First-principles data

VLi2KSe4 (I-42m, No. 121)
functional: r2SCAN
m_e*: 1.17 m_0

LiZrIrSi (F-43m)
functional: r2SCAN
m_e*: 0.44 m_0

Ag2MgGeSe4 (I-4, No. 82), uniaxial strain ∥ [100]: +0.8%
functional: r2SCAN
lowest optical phonon frequency at Γ (imaginary shown as negative): 20.38 1/cm

Ga4CdAs4Te (R3m, No. 160)
functional: PET-OMat-S+D3(BJ) (machine-learned potential)
lowest optical phonon frequency at Γ (imaginary shown as negative): 22.84 1/cm

Be2Cd3S4Se (R3m, No. 160)
functional: PBEsol
elastic stiffness constant C13: 47.94 GPa
elastic stiffness constant C33: 150.8 GPa
elastic stiffness constant C44: 15.48 GPa
Poisson's ratio (Voigt–Reuss–Hill average): 0.359
speed of sound (longitudinal, polycrystalline): 4.527 km s⁻¹
polycrystalline shear wave velocity: 2.125 km s⁻¹

Cu2CaGeS4 (I222, No. 23)
functional: HSE06
incompressibility: 60 GPa

Al4SiGe3O14 (R-3m, No. 166)
functional: DD-r²SCANH+SOC
calculated smallest direct gap: 5.982 eV

SnLa2SrO6 (R3, No. 146)
functional: PBEsol
formation energy from the elements: -2.82 eV per atom

WMoO6 (P-1, No. 2)
functional: r2SCAN
⟨ε_∞⟩: 5.448
static refractive index n(0) averaged over directions: 2.334

RbSrCO3F (P-6m2)
functional: PBEsol+D3
remark: doubtful: it includes the strain energy of another functional's geometry
formation energy from the elements: -2.53 eV per atom

SnMn2S4 (Cmmm, No. 65)
functional: rev-vdW-DF2+SOC
remark: doubtful: the gap is so narrow that the bands may be crossed or inverted
calculated smallest direct gap: 0.604 eV

L12 ZrPt3 (Pm-3m), -1.5% biaxial strain in the (001) plane
functional: r2SCAN
mean atomic volume: 16.0 A^3/atom
experiment: unstrained ZrPt3 (Pm-3m): volume = 15.88 Å³/atom (diffraction)

AlLuSc2O6 (R-3, No. 148)
functional: PET-OMat-S (machine-learned potential)
G_Hill: 84.28 GPa
Young's modulus (Voigt–Reuss–Hill average): 212.7 GPa
elastic stiffness constant C11: 337.1 GPa
elastic stiffness constant C12: 124.2 GPa
elastic stiffness constant C13: 59.56 GPa
elastic stiffness constant C33: 224.6 GPa

AgLi3Ba4As4 (Imm2, No. 44)
functional: PBEsol
remark: without LO-TO splitting
ω_max(Γ): 363 1/cm

AlInCu2Pd2Ti2 (P-4m2, No. 115)
functional: optB88-vdW
calculated bandgap: 0.00 eV

HfReSi (P-62m), on the lattice of TaReSi
functional: BEEF-vdW
DOS within ~0.2 eV of E_F: 0.258 states/eV per atom

Au2SiS3 (Cc, No. 9)
functional: GW (G0W0@r²SCAN)
calculated bandgap: 2.48 eV

In2GaAsBi2 (Cm, No. 8), at the lattice parameters of In2GaAsSb2
functional: HSE06
DOS within ~0.2 eV of E_F: 0.322 states/eV per atom

Sn3Nb4Sc4Ge (I4mm, No. 107)
functional: PET-OMAD-S (machine-learned potential)
formation energy from the elements: -0.53 eV per atom

stannite-type ZnCu2SiTe4
functional: PET-OMAD-S (machine-learned potential)
remark: without LO-TO splitting
ω_max(Γ): 342 1/cm

rock-salt PbSe (Fm-3m), -0.5% biaxial strain in the (110) plane
functional: vdW-DF-cx
strain energy per atom: 0.431 meV/atom
average in-plane stress (tensile positive): -0.483 GPa

zinc-blende nickel mononitride
functional: r2SCAN
remark: doubtful
formation energy from the elements: 0.39 eV per atom

PtNiW2 (Pmmm, No. 47)
functional: PBEsol
DOS within ~0.2 eV of E_F: 0.762 states/eV per atom
avg. Fermi velocity v_F: 3.644 10⁵ m/s
G_Hill: 109.7 GPa
Young's modulus (Voigt–Reuss–Hill average): 293.6 GPa
direction-averaged ω_p: 5.227 eV
ρ × λ (directional average): 9.353 10⁻¹⁶ Ω m²

Sc2CoNi5B4 (Cmmm)
functional: MACE-MPA-0 (machine-learned potential)
formation energy from the elements: -0.53 eV per atom

RuAu (P4/nmm)
functional: r2SCAN
Debye temperature (elastic): 276.6 K

In3Pt2 (C2/m)
functional: PET-OMat-S (machine-learned potential)
mean atomic volume: 20.8 A^3/atom

ε-Cu3Sn (Pmmn), -1.2% biaxial strain in the (010) plane
functional: MACE-MPA-0 (machine-learned potential)
remark: without LO-TO splitting
ω_max(Γ): 206 1/cm

Co3ZrB (Pm-3m, No. 221), at the lattice parameters of ZrRh3B
functional: HSE12s
remark: doubtful
lowest optical phonon frequency at Γ (imaginary shown as negative): 133.6 1/cm

TaTiNb4Si4 (P4/m)
functional: SOGGA
DOS within ~0.2 eV of E_F: 0.553 states/eV per atom

HfPdGe2 (P4/mmm)
functional: LDA
DOS within ~0.2 eV of E_F: 0.525 states/eV per atom
avg. Fermi velocity v_F: 5.654 10⁵ m/s

B2 ZnY (Pm-3m, No. 221)
functional: PBEsol
remark: without LO-TO splitting
ω_max(Γ): 145 1/cm

zinc-blende InP (F-43m), +2% biaxial strain in the (110) plane
functional: CHGNet 0.3.0 (machine-learned potential)
remark: without LO-TO splitting
ω_max(Γ): 222 1/cm
experiment: unstrained InP (zinc blende, F-43m): highest zone-centre phonon = 305 cm⁻¹ (single crystal, 300 K, Raman scattering)